## zinc aluminate spinel
r2SCANh results
computed band gap: 5.79 eV

## Ho2CF2 in P-3m1, #164
HSE06+D3 results
remark: 4f levels left out
computed band gap: 1.94 eV

## RbAg2Te2 in I4/mmm, #139
r2SCAN+rVV10 results
computed band gap: 0.00 eV

## Ba2GeTe2S2 in P21/m, #11
HSE06 hybrid DFT results
computed band gap: 1.61 eV

## Ba2Si (dibarium silicide) in Pnma, #62
HSE06 hybrid DFT results
computed band gap: 0.33 eV

## Li2ErCuBr6 in C2
HSEsol results
remark: 4f levels left out
computed band gap: 4.21 eV

## ordered Cd0.5Zn0.5Se0.5S0.5 in R3m, #160
DD-r2SCANH with spin-orbit coupling results
computed band gap: 2.53 eV
measured: Cd0.5Zn0.5Se0.5S0.5 (wurtzite, P63mc): band gap = 2.43 eV (film, 300 K, optical transmission)

## Fe3O2(O2)3 in R-3m, #166
HSE06 hybrid DFT results
computed band gap: 0.08 eV

## CaAs2O6 in P-31m, #162
r2SCAN meta-GGA results
computed band gap: 4.40 eV

## Au11V6O26 in P-1
r2SCAN+U results
computed band gap: 0.00 eV

## Cs2Te3 in Cmc21, #36
G0W0 with spin-orbit coupling results
computed band gap: 1.36 eV

## PbZrO4 in Cmmm
HSE06 hybrid DFT results
computed band gap: 2.52 eV